Simulation summary

FeZn2As2O8 [P21/c, #14] was studied in PBE+U, where its formation energy from the elements equals -1.76 eV atom⁻¹.
Experimentally, ZrIr2 (Fd-3m) has a volume of 16.61 Å³/atom (diffraction). ZrIr2 [Fd-3m, #227] was studied in DFT-PBEsol, where its atomic volume equals 16.5 Å3/atom.
AlGa2N3 [Imm2, #44] (under 8 GPa pressure) was studied in DFT-r2SCAN, where its atomic volume equals 10.7 Å3/atom.
TaNbN2 [Imm2, #44] was studied in DFT-PBEsol, where its lowest optical phonon frequency at Γ (imaginary shown as negative) equals 194.7 1/cm.
MoAg [P4/mmm, #123] (+1.2% (001) biaxial strain) was studied in DFT-PBEsol, where its atomic volume equals 15.9 Å3/atom.
Within DFT-PBE, α-sodium disulfide (+1% (0001) biaxial strain) is found to have a (0001) out-of-plane strain of -0.327 %.
Measurements on unstrained AlN (P63mc) find a band gap of 6.1 eV. AlN (aluminum nitride) (-0.75% (0001) biaxial strain) was studied in DFT-PBEsol, where its calculated E_gap equals 4.25 eV.
Within optB88-vdW, Pb2ZrSnO6 [P4mm] is found to have a calculated E_gap of 2.28 eV.
ZrTiO4 (zirconium titanate) [P-4m2, #115] (under 5 GPa pressure) was studied in rSCAN, where its atomic volume equals 10.3 Å3/atom.
CsNi2F5 [Imma, #74] was studied in PBE+U, where its formation energy from the elements equals -2.41 eV atom⁻¹.
Within PET-OMAD-S (machine-learned potential), V2SeS [Pmmn] (-1.6% biaxial strain in the (010) plane) is found to have a total energy per atom referenced to zero strain of 4.855 meV/atom and an average in-plane stress (tensile positive) of -3.542 GPa.
Ga2B2N3P [Cm, #8] was studied in RPBE, where its orientationally averaged effective hole mass (harmonic average) equals 0.461 m0.